Computed values

GGA-PBEsol run on LaScO in P4/nmm finished: volume per atom = 24.5 A^3/atom
MACE-MPA-0 (machine-learned potential) run on Ba2Mo2CO5 in P4/mmm finished: volume per atom = 14.4 A^3/atom
r²SCAN run on MgSiO3 post-perovskite in Cmcm, at 1.5 GPa finished: volume per atom = 8.1 A^3/atom [measured: MgSiO3 (Pbca) at ambient pressure: volume = 10.40 Å³/atom (diffraction)]
GGA-PBEsol run on Y2Re2CSi2 in C2/m finished: volume per atom = 16.7 A^3/atom
GGA-PBEsol run on ordered Mg0.2Cd0.8S0.6Te0.4 in R3m finished: volume per atom = 28.1 A^3/atom
GGA-PBEsol run on ordered W0.5Mo0.5IrCo2 in Amm2 finished: volume per atom = 12.3 A^3/atom
r²SCAN run on IrSnTe in P2_1/c finished: volume per atom = 22.8 A^3/atom
DFT-LDA run on GaNBr in C2/m finished: volume per atom = 24.5 A^3/atom
MACE-MPA-0 (machine-learned potential) run on HfTiFe3Sb2 in R3m finished: volume per atom = 15.6 A^3/atom
HSE run on Hf3Pt in Cmcm finished: volume per atom = 20.9 A^3/atom
rVV10 run on C9H3BCl4F2N2 in P-1, under 1.5 GPa pressure finished: volume per atom = 12.3 A^3/atom [measured: C9H3BCl4F2N2 (P-1) at ambient pressure: volume = 13.74 Å³/atom (90 K, diffraction)]
GGA-PBEsol run on In4GaAlAs6 in Cm, -1.6% biaxial strain parallel to (001) finished: volume per atom = 25.8 A^3/atom